Calculated properties

Formula  Symmetry  Case  Method  Remark  Result  lab value
IrRu4Ni3  P2/m  -  r²SCAN+rVV10  -  mean atomic volume 12.5 Å³/atom  -
MgMnMo2O8  P2  +1% isotropic strain within the (010) plane  r2SCAN  -  net magnetic moment μ 0.42 Bohr magnetons per atom  -
Mn2Co2Al7  C2/m  +1% biaxial strain in the (001) plane  MACE-MPA-0 (machine-learned potential)  -  strain-induced change in total energy 1.737 meV/atom; direction-averaged in-plane stress σ_ip (positive for tension) 2.030 GPa  -
HgIn2S4 (mercury indium sulfide)  I-4  -  PBEsol+D3  -  heat of formation -0.64 eV per atom  -
CaMn2Sb2  P-3m1  -  WC  not the ground state  density of states within about 0.2 eV of the Fermi energy 1.114 states/eV per atom; near-E_F spin polarization -44.05 %; largest local spin magnetic moment μ_spin 4.052 Bohr magnetons  ordered moment 3.4 μB (for Mn, neutron diffraction)
Zr4Ir2Co  R-3m  +2% biaxial strain in the (0001) plane, other dimensions held  r2SCAN  -  net magnetic moment μ 0.18 Bohr magnetons per atom  -
BaCaAl2O5  Cm  -  MACE-MPA-0 (machine-learned potential)  -  mean atomic volume 13.1 Å³/atom  -
Ti3S5  C2/c  -  r2SCAN  -  heat of formation -1.54 eV per atom  -
Mg2GeO4  Fd-3m  at 5 GPa  MACE-MPA-0+D3(BJ) (machine-learned potential)  -  mean atomic volume 10.0 Å³/atom  Mg2GeO4 (Fd-3m) at ambient pressure: volume 10.01 Å³/atom (diffraction)
Ta5Si2C7  R3m  -  rev-vdW-DF2  -  calculated electronic band gap 0.00 eV  -
CsNaHgBi  R3m  -  BEEF-vdW  -  heat of formation -0.24 eV per atom  -
Sc2ZrPd  P4/mmm  -  HSE12s  -  density of states within about 0.2 eV of the Fermi energy 0.791 states/eV per atom; average v_F 3.758 10⁵ m/s  -
TiV3S5Te3  P3m1  -  LDA  doubtful: it includes the strain energy of another functional's geometry  heat of formation -0.92 eV per atom  -
ordered Cd0.2Hg0.8Se  I-4  -  r2SCAN  -  crystal density 7.364 g/cc; mean nearest-neighbor separation 2.670 Å; a-axis lattice constant 9.774 Å; c-axis length 6.182 Å; mean distance d_avg of the 4 nearest atoms from the Se site 2.677 Å  -
Ba2PbMoO6  I4/m  -  mBJ  -  calculated electronic band gap 1.98 eV  -
PbTiO3 (lead titanate)  Amm2  -  AM05  -  m_e* 0.78 m0  -